Task: estimate the HSE06 result for NaBiHf2O6 [P4mm, no. 99].
Answer: computed Eg^dir 4.139 eV

Q: What does PBE give for WCu [Pm-3m] (remark: doubtful: the cell is unstable against strain in DFT)?
A: The c11 is 44.03 GPa, the c12 is 329.9 GPa and the c44 is 127.6 GPa.

Task: estimate the rSCAN result for L12 LuPt3 [Pm-3m, no. 221].
Answer: density of electronic states g(E) within roughly 0.2 eV on either side of the Fermi level 0.650 states/eV per atom and mean magnitude of the group velocity on the Fermi surface 4.173 10⁵ m/s

Q: What does PBE give for ordered Sr0.5Ca0.5NbO3 [P4/mmm, no. 123]?
A: The atomic volume is 13.2 Å³ per atom.

Task: estimate the PBE result for WRu2 [Fd-3m].
Answer: atomic volume 14.9 Å³ per atom

Task: estimate the MACE-MPA-0 (machine-learned potential) result for titania (TiO2) [Fd-3m, no. 227] (+2.4% biaxial strain parallel to (001), zero out-of-plane strain).
Answer: E_strain 14.74 meV/atom and mean in-plane stress σ∥ (positive = tensile) 3.814 GPa

Q: What does PBE+D3(BJ) give for MoSTe [R3m] (+3.6% biaxial strain in the (0001) plane)?
A: The atomic volume is 21.2 Å³ per atom.

Task: estimate the PBEsol result for a free-standing 2D crystal of Nb2CS2 (+2% uniaxial strain along the shortest lattice vector).
Answer: density of electronic states g(E) within roughly 0.2 eV on either side of the Fermi level 0.289 states/eV per atom, E_strain 4.382 meV/atom and uniaxial membrane stress (negative in compression) 4.085 N/m

Task: estimate the r2SCAN result for NiAs2V2O8 [P21/c].
Answer: computed band gap on the k-point mesh, which may exceed the true gap (0 if below 0.1 eV) 0.41 eV

Q: What does LDA give for PdAu4Cu3Sn4 [C2/m, no. 12] (3 GPa)?
A: The density of electronic states g(E) within roughly 0.4 eV on either side of the Fermi level is 0.309 states/eV per atom.

Q: What does PBE+U give for LiSr2Co3O6 [Fmmm, no. 69]?
A: The highest spin magnetic moment among all atomic sites is 1.560 μB.

Task: estimate the LDA result for CoPd2Fe [P4/mmm, no. 123].
Answer: total DOS at the Fermi energy 1.005 states/eV per atom, mean magnitude of the group velocity on the Fermi surface 2.947 10⁵ m/s, near-EF spin polarization -68.73 % and highest spin magnetic moment among all atomic sites 2.954 μB

Q: What does PBE give for RuAg2 [Fm-3m, no. 225] (in the unit cell of RuCu2)?
A: The computed band gap is 0.00 eV.

Q: What does LDA give for ordered Si0.75Ge0.25O2 [Pmmm, no. 47]?
A: The electron band mass is 0.51 m0.

Task: estimate the PBE result for ordered In0.5Al0.5As0.5Sb0.5 [Pmm2, no. 25] (-1% isotropic strain within the (001) plane).
Answer: E_strain 1.614 meV/atom and mean in-plane stress σ∥ (positive = tensile) -0.779 GPa

Task: estimate the PET-OMAD-S (machine-learned potential) result for ordered HfSi0.75Ge0.25 [P2/m, no. 10] (remark: without LO-TO splitting).
Answer: highest-frequency Γ mode without LO–TO splitting 356 cm^-1

Q: What does r2SCAN give for SbAsTa2O8 [P1]?
A: The atomic volume is 13.3 Å³ per atom.

Q: What does r2SCAN give for ordered W0.5Mo0.5N [Cc, no. 9] (-3% isotropic strain within the (001) plane)?
A: The density of electronic states g(E) within roughly 0.4 eV on either side of the Fermi level is 0.376 states/eV per atom and the mean in-plane stress σ∥ (positive = tensile) is -17.73 GPa.

Task: estimate the optB86b-vdW result for TiMoSe4 [P-3m1] (on the lattice of WMoSe4).
Answer: density of electronic states g(E) within roughly 0.4 eV on either side of the Fermi level 0.318 states/eV per atom

Q: What does GFN1-xTB (tight binding) give for beta-silicon nitride (+2.4% [11-20] uniaxial strain)?
A: The atomic volume is 11.4 Å³ per atom.
When unstrained Si3N4 (P63/m) is measured, the volume is 10.40 Å³/atom (295 K, diffraction).

Task: estimate the PET-OMat-S (machine-learned potential) result for ordered In0.25Ga0.25Al0.5P [Pm, no. 6].
Answer: atomic volume 22.1 Å³ per atom

Task: estimate the PET-MAD-S 1.6 (machine-learned potential) result for HfPtSi [F-43m] (+1% biaxial strain in the (110) plane).
Answer: atomic volume 18.8 Å³ per atom
Experiment gives unstrained HfPtSi (Pnma) a volume of 15.91 Å³/atom (diffraction).

Task: estimate the PET-MAD-S 1.6 (machine-learned potential) result for BaZn2Si2 [Imm2].
Answer: atomic volume 20.4 Å³ per atom

Q: What does PBEsol give for Pd2Ge [Pnma, no. 62]?
A: The density of electronic states g(E) within roughly 0.4 eV on either side of the Fermi level is 0.223 states/eV per atom.

Q: What does r2SCAN give for Mn3InC [Pm-3m, no. 221] (non-spin-polarized)?
A: The density of electronic states g(E) within roughly 0.4 eV on either side of the Fermi level is 1.538 states/eV per atom.

Q: What does PET-OMAD-S+D3(BJ) (machine-learned potential) give for Sn3Ge3N8 [P-6]?
A: The ΔHf is -0.04 eV/atom.

Q: What does rev-vdW-DF2 give for VSnS2Se2 [P3m1, no. 156]?
A: The density of electronic states g(E) within roughly 0.2 eV on either side of the Fermi level is 0.415 states/eV per atom, the near-EF spin polarization is 77.02 % and the highest spin magnetic moment among all atomic sites is 1.177 μB.

Task: estimate the PBEsol result for ordered Ta0.125Nb0.875C [Fmm2, no. 42].
Answer: density of electronic states g(E) within roughly 0.4 eV on either side of the Fermi level 0.742 states/eV per atom

Q: What does PBEsol give for a free-standing 2D crystal of tantalum diselenide (TaSe2)?
A: The density of electronic states g(E) within roughly 0.2 eV on either side of the Fermi level is 0.595 states/eV per atom.

Q: What does PBE give for cadmium indium selenide (CdIn2Se4) [I-42m, no. 121] (4.5 GPa)?
A: The volume change is -11.73 %.

Q: What does PBE give for ordered In0.5Ga0.5P0.625As0.375 [Cm, no. 8]?
A: The minimum first-shell coordination distance d_min of As is 2.479 Å and the longest center-to-vertex distance in the As coordination polyhedron is 2.634 Å.

Task: estimate the r2SCAN result for AgCd [P-6m2, no. 187].
Answer: density of electronic states g(E) within roughly 0.2 eV on either side of the Fermi level 0.297 states/eV per atom, mean magnitude of the group velocity on the Fermi surface 13.12 10⁵ m/s, Hill-averaged shear modulus GH 23.40 GPa, isotropic Young's modulus in the Voigt–Reuss–Hill (VRH) scheme 64.12 GPa, c11 99.39 GPa and c12 69.65 GPa